Hg1 S2 Zn1 (Cm) (+0.75% biaxial strain in the (010) plane) was studied in GGA-PBEsol, where its average volume per atom equals 22 Å³ per atom.
Within PET-MAD-S 1.6 (machine-learned potential), As1 In4 P2 Sb1 (R3m) (+1.6% biaxial strain in the (0001) plane) is found to have an average volume per atom of 29 Å³ per atom.
t-zirconium dioxide (+0.75% biaxial strain in the (110) plane) was studied in PET-OMAD-S (machine-learned potential), where its average volume per atom equals 11 Å³ per atom. Measurements on unstrained ZrO2 (P42/nmc) find a volume of 11.13 Å³/atom (diffraction).
Within GGA-PBEsol, Ruddlesden-Popper Sr₂MoO₄ is found to have an average volume per atom of 14 Å³ per atom.
Au1 Nb1 (P4/mmm) was studied in MACE-MPA-0 (machine-learned potential), where its average volume per atom equals 18 Å³ per atom.
Within PET-OMAD-S+D3(BJ) (machine-learned potential), zinc germanium nitride (R3m) (at 10 GPa) is found to have an average volume per atom of 11 Å³ per atom. Measurements on ZnGeN2 (Pna21) at ambient pressure find a volume of 11.40 Å³/atom (diffraction).
ScIn3Al2N6 (P3m1) (+3% uniaxial strain along [0001]) was studied in PET-OMAD-S (machine-learned potential), where its average volume per atom equals 14 Å³ per atom.
Au1 Cu1 Sn2 (P3̄m1) (+1.5% biaxial strain in the (10-10) plane) was studied in revPBE+D3(BJ), where its average volume per atom equals 21 Å³ per atom.